DFT-PBEsol run on N10Nb5Ta (space group Cm) finished: average volume per atom = 12.7 Å³ per atom
optB88-vdW run on Al5CoTa (space group P4/mmm) finished: average volume per atom = 15.7 Å³ per atom
DFT-PBEsol run on lanthanum indate (space group P6_3/mmc) finished: average volume per atom = 15.5 Å³ per atom; vs experimental value: LaInO3 (Pnma): volume 13.97 Å³/atom (295 K, diffraction)
hybrid DFT (HSE06) run on CuLi3 (space group Pmm2) finished: average volume per atom = 15.5 Å³ per atom
PET-OMat-S (machine-learned potential) run on AlGa (space group R-3m) finished: average volume per atom = 17.6 Å³ per atom
DFT-PBEsol run on Al6NP5 (space group Pmm2) finished: average volume per atom = 18.4 Å³ per atom
optPBE-vdW run on ferrous sulfide (space group P6_3/mmc) finished: average volume per atom = 12.6 Å³ per atom; vs experimental value: FeS (P-62c): volume 15.10 Å³/atom (diffraction)
MS1 run on herzenbergite (tin(II) sulfide), biaxially strained by -2.25% in the (001) plane (remark: doubtful: the cell may not be fully relaxed) finished: average volume per atom = 25.1 Å³ per atom; vs experimental value: unstrained SnS (Pnma): volume 24.54 Å³/atom (diffraction)